Calculated properties

Task: estimate the HSE12s result for Ba$_{2}$O$_{3}$Zn (C2/c).
Answer: theoretical largest energy gap near the Fermi level 4.786 eV and theoretical energy gap between occupied and unoccupied states 4.786 eV

Task: estimate the HSE06 result for Br substituting for O (2-fold site) in Sr3V2O8 (R-3m) (1 in 16) (remark: doubtful: the cell's symmetry or starting geometry may have kept it from a lower structure).
Answer: theoretical largest energy gap near the Fermi level 2.958 eV and theoretical energy gap between occupied and unoccupied states 1.071 eV
When undoped Sr3V2O8 (R-3m) is measured, the band gap is 3.45 eV (powder, 295 K, UV-visible diffuse reflectance).

Q: What does HSE06 give for Ga$_{6}$N$_{5}$P (R3)?
A: The theoretical largest energy gap near the Fermi level is 2.301 eV and the theoretical energy gap between occupied and unoccupied states is 2.301 eV.

Q: What does vdW-DF-cx give for a Se substitutional on Te in Br$_{3}$RhTe$_{6}$ (R$\bar{3}$c) (8.33% Se-doped)?
A: The theoretical largest energy gap near the Fermi level is 1.052 eV and the theoretical energy gap between occupied and unoccupied states is 1.052 eV.

Q: What does Hartree-Fock give for Li35CoO36 (R-3m)?
A: The theoretical largest energy gap near the Fermi level is 11.74 eV and the theoretical energy gap between occupied and unoccupied states is 11.74 eV.

Q: What does r²SCAN give for SSe$_{3}$Zn$_{4}$ (P3m1)?
A: The theoretical largest energy gap near the Fermi level is 1.966 eV and the theoretical energy gap between occupied and unoccupied states is 1.966 eV.

Task: estimate the r²SCAN+D4 result for a Cd substitutional on Zn in Mg$_{3}$O$_{4}$Zn (Imm2) (substituted fraction x = 1/4).
Answer: theoretical largest energy gap near the Fermi level 2.561 eV and theoretical energy gap between occupied and unoccupied states 2.561 eV

Q: What does GW (G0W0 from r²SCAN) give for YRhZn4 (F-43m)?
A: The theoretical largest energy gap near the Fermi level is 0.800 eV and the theoretical energy gap between occupied and unoccupied states is 0.800 eV.

Q: What does r²SCAN give for As$_{2}$Cu$_{2}$K$_{3}$Na (Pm)?
A: The theoretical largest energy gap near the Fermi level is 1.157 eV and the theoretical energy gap between occupied and unoccupied states is 1.157 eV.

Task: estimate the M06-SX result for SrIr2P2 (P32).
Answer: theoretical largest energy gap near the Fermi level 0.966 eV and theoretical energy gap between occupied and unoccupied states 0.966 eV

Q: What does optB88-vdW give for a Mg substitutional on Au in AuKSe$_{2}$ (P4/mbm) (25% Mg-doped)?
A: The theoretical largest energy gap near the Fermi level is 0.496 eV and the theoretical energy gap between occupied and unoccupied states is 0.000 eV.

Task: estimate the PBEsol result for Br$_{2}$CuLi$_{4}$N (Immm).
Answer: theoretical largest energy gap near the Fermi level 1.058 eV and theoretical energy gap between occupied and unoccupied states 1.058 eV

Q: What does PBEsol give for Li substituting for Sc in zircon-type ScVO4 (I41/amd) (1 in 6) (remark: doubtful: the moment doesn't fit the electron count, so bands are partly filled on this k-mesh)?
A: The theoretical largest energy gap near the Fermi level is 2.639 eV and the theoretical energy gap between occupied and unoccupied states is 0.000 eV.
As measured, undoped ScVO4 (I41/amd) has an optical gap of 3.49 eV (77 K, lowest band of the luminescence excitation spectrum).

Task: estimate the r²SCAN result for a La substitutional on Sc (site 1 of 2) in Lu$_{3}$O$_{6}$Sc (R$\bar{3}$) (substituted fraction x = 1/4).
Answer: theoretical largest energy gap near the Fermi level 4.339 eV and theoretical energy gap between occupied and unoccupied states 4.339 eV

Task: estimate the WC result for As substituting for Sn (site 1 of 2) in Sn3Si5 (I-42m) (1 in 15).
Answer: theoretical largest energy gap near the Fermi level 0.454 eV and theoretical energy gap between occupied and unoccupied states 0.000 eV

Task: estimate the DD-r²SCANH result for O$_{5}$Rb$_{4}$Rh (I4).
Answer: theoretical largest energy gap near the Fermi level 3.005 eV, theoretical energy gap between occupied and unoccupied states 3.005 eV and largest single-site spin moment (m$_{max}$) 1.355 μB